Calculations on orthorhombic CaGd2O4 (space group Pnma, #62) with r²SCAN yield a volume of 14.2 Å³ per atom. Calculations on hexagonal Sc2InS (10-12) (space group P6_3/mmc, #194) with r²SCAN yield a surface energy of 1.16 J/m². Calculations on tetragonal MgMnTe2 (space group P-4m2, #115) (gap: HSE06, wavelength: 589, thickness: 200) with an independent-particle absorption spectrum (r2SCAN, shifted to HSE06's gap) yield a calculated height of the onset of absorption above the band gap of 0.04 eV, a refractive index at 589 nm of 2.52 and a birefringence at 589 nm of 0.041. With HSE, we obtain for orthorhombic PbHg2O4 (space group Pbam, #55) a calculated band gap of 0.43 eV. With r²SCAN, we obtain for tetragonal Zr2Ir (space group I4/mcm, #140) a shear modulus of 35 GPa and a Young's modulus of 96 GPa. With r²SCAN, we obtain for monoclinic LaNi2Ge2 (space group C2/c, #15) a root-mean-square Fermi velocity of 3.23 10⁵ m/s and a ratio of the middle to the lowest plasma frequency of 1.11. With HSE, we obtain for ferroelectric LiTaO3 (space group R3c) a lattice thermal conductivity along a at 300 K by the Boltzmann equation in HSE06 of 5.31 W/(m K), a lattice thermal conductivity along b at 300 K by the Boltzmann equation in HSE06 of 5.31 W/(m K), a lattice thermal conductivity along c at 300 K by the Boltzmann equation in HSE06 of 7.28 W/(m K), a free path beyond which half of the heat is carried at 300 K by the Boltzmann equation in HSE06 of 17.3 nm, a mean lattice thermal conductivity with one isotope of each element at 300 K by the Boltzmann equation in HSE06 of 5.98 W/(m K) and a share of the heat-carrying phonons' scattering that is by four-phonon collisions at 300 K by the Boltzmann equation in HSE06 of 7.5 %. Experimentally, LiTaO3 (R3c) has a thermal conductivity of 4.4 W/(m K) (298 K) and a thermal conductivity of 4.2 W/(m K) (single crystal). With r²SCAN, we obtain for the (20-21) surface of LuAuO2 (space group P63/mmc) (remark: may be polar) a surface energy of 1.10 J/m². With Boltzmann equation in r2SCAN+U, we obtain for LaMoO3 (space group Pnma) (temperature: 300) (remark: without scattering by spins) a mean lattice thermal conductivity in r2SCAN+U at 300 K of 5.24 W/(m K), a lattice thermal conductivity in its worst direction at 300 K by the Boltzmann equation in r2SCAN+U of 5.00 W/(m K) and a ratio of the best direction's lattice thermal conductivity to the worst's at 300 K by the Boltzmann equation in r2SCAN+U of 1.08. With HSE, we obtain for hexagonal LaAuO2 (space group P6_3/mmc, #194) a static dielectric constant of 12.3. With Boltzmann equation in PET-MAD, on a structure that the potential relaxed and DFT didn't, we obtain for farringtonite Mg3(PO4)2 (space group P21/c) (temperature: 300) a mean lattice thermal conductivity at 300 K by the Boltzmann equation in a learned potential of 7.23 W/(m K), a lattice thermal conductivity in its best direction at 300 K by the Boltzmann equation in a learned potential of 9.39 W/(m K), a lattice thermal conductivity in its worst direction at 300 K by the Boltzmann equation in a learned potential of 5.68 W/(m K), a ratio of the best direction's lattice thermal conductivity to the worst's at 300 K by the Boltzmann equation in a learned potential of 1.65, a mean lattice thermal conductivity with one isotope of each element at 300 K by the Boltzmann equation in a learned potential of 7.28 W/(m K) and a mean width of the phonons, as a share of their frequency, at 300 K by the Boltzmann equation in a learned potential of 1.45 %. With r²SCAN, we obtain for cubic Ba2ZnWO6 (space group Fm-3m, #225) a density of 7.67 g/cm³, an energy above competing phases of -17 meV/atom and a cohesive energy of 5.76 eV/atom. With r²SCAN, we obtain for Ca2Cu2Ga (space group Immm) a density of 4.49 g/cm³, an energy above competing phases of -7 meV/atom, a cohesive energy of 3.26 eV/atom and a states at Fermi level of 0.42 per eV per atom. With phonons alone in r2SCAN, at 300 K, we obtain for orthorhombic ScIn2 (space group Cmmm, #65) a mean free path of electrons at 300 K in r2SCAN of 10.2 nm. Calculations on cubic WSi (210) (space group P2_13, #198) with r²SCAN yield a work function of 4.64 eV. With r²SCAN, we obtain for tetragonal PaSc3Os4 (space group P4/mmm, #123) a volume of 17.5 Å³ per atom. Calculations on the (001) surface of Ce2Sb (space group I4/mmm) with r²SCAN yield a surface energy of 0.78 J/m². Calculations on orthorhombic LaZn4 (space group Cmcm, #63) with isotropic Eliashberg theory in r2SCAN yield a superconducting temperature by isotropic Eliashberg theory in r2SCAN, with any correction for spin-orbit coupling of 1.0 K. Calculations on orthorhombic Ba3Mg4Sn4 (space group Immm, #71) with r2SCAN, with independent particles yield a film's extinction coefficient k at 365 nm of 3.04 and a film's refractive index n at 365 nm of 1.83. With r2SCAN0, of the electrons alone, at long wavelengths, we obtain for double perovskite Ba2LuTaO6 a birefringence of 0.000 and a refractive index of 1.981. Calculations on the (110) surface of ZrCu5 (space group F-43m) with r²SCAN yield a surface energy of 1.90 J/m². Calculations on CaSO4 (space group P6222) with r²SCAN yield a formation energy of -2.38 eV per atom. Measurements on CaSO4 (P6222) find a formation enthalpy of -339.58 kcal/mol (soluble β, 298 K). With GGA-PBEsol, we obtain for hexagonal Sr2Rh12Sn7 (space group P-6, #174) (wavelength: 633, thickness: 10) a yellowness b* of 6, a chroma C* of 6, a share of sunlight that a flat surface absorbs of 39 %, a transmittance of daylight through a film 10 nm thick of 27 %, a width of the hyperbolic range of photon energy of 0.00 eV and a contrast of the reflectance between polarisations at 633 nm of 2 points. With r2SCANh, we obtain for α-LaB3O6 a static dielectric constant of 8.6. With PBE0, we obtain for orthorhombic CaLu2O4 (space group Cmcm, #63) a volume of 13.4 Å³ per atom. Experimentally, CaLu2O4 (Pnma) has a volume of 13.29 Å³/atom (diffraction). With r²SCAN, we obtain for monoclinic Ba2Tm2Zn8O13 (100) (space group Cm, #8) (remark: may be polar) a surface energy of 1.06 J/m². With r2SCAN+rVV10, we obtain for the (001) surface of Ta3Te2 (space group I4/mmm) a surface energy of 0.25 J/m². Calculations on orthorhombic Sc2Cu5Ga3 (061) (space group Cmc2_1, #36) with r²SCAN yield a surface energy of 1.54 J/m². With r²SCAN, we obtain for trigonal YRu2O6 (space group P-31m, #162) a largest atomic moment of 1.34 μB, a magnetisation of 0.00 T and a lead of parallel spins over the best other order of -13 meV per magnetic atom. With r2SCAN+U, we obtain for triclinic CaVP2O7 (space group P-1, #2) a density of 3.43 g/cm³ and an energy above competing phases of 0 meV/atom. With r²SCAN, we obtain for tetragonal Ca5Ge2Bi (space group I4/mcm, #140) a volume of 28.7 Å³ per atom. With rev-vdW-DF2, we obtain for rhombohedral Sr2PdGa (space group R3m, #160) a net magnetic moment of 0.00 μB per atom.